DFT (r2SCAN) gives BiPbO2F (P21/m) an effective mass of electrons of 0.57 mₑ. optPBE-vdW predicts that CoCdC2O6 (R-3) has a maximum atom-resolved spin moment of 2.601 μB. PET-OMat-S (machine-learned potential) gives PdSn4 (Ccce) a ΔE_f of -0.24 eV atom⁻¹. Measurements on PdSn4 (Ccce) find a formation enthalpy of -135 kJ/mol. DFT (r2SCAN) gives neutral antisite Ge on the Si sublattice in Zn2SrGeSi (I4mm) (25-atom simulation cell, with respect to the elemental phases) a formation enthalpy of -0.15 eV. DFT (PBEsol) predicts that Au substituting for In in rocksalt indium monoarsenide (1/27 substitution) (remark: doubtful) has an electronic DOS in a window of about ±0.4 eV centered on the Fermi energy of 0.455 states/eV per atom. RPA@r2SCAN predicts that PdNi2Ti (P4/mmm) has a ΔE_mix vs. Pm-3m TiPd3 and Pm-3m TiNi3 of 12.18 meV per atom. PBEsol+DMFT predicts that Ba2TiMnSe6 (P-3m1) has a maximum dynamically screened moment of a d shell in the paramagnetic state of 2.978 μB and a largest instantaneous d-shell magnetic moment of 3.244 μB. hybrid DFT (HSE06) gives a (111) slab of In2Pd (Fm-3m) (film 7.3 angstroms in thickness) a calculated electronic band gap of 0.00 eV.